Task: estimate the DFT-HSE06 result for K5Au4Cl in R-3m.
Answer: calculated least direct gap 2.34 eV

Q: What does DFT-r2SCAN give for TlPb2CmTe4 in I4/mmm?
A: The calculated band gap is 0.76 eV.

Task: estimate the DFT-PBE result for ErTi2Ga4 in I4/mmm, no. 139.
Answer: volume 17.7 Å³ per atom
As measured, it has a volume of 17.57 Å³/atom (diffraction).

Q: What does DFT-r2SCAN give for MgMn3C in P4mm, no. 99?
A: The largest atomic moment is 3.26 μB, the magnetisation is 0.00 T, the size of the spin polarisation at Fermi level is 0.0 % and the lead of parallel spins over the best other order is -10 meV per magnetic atom.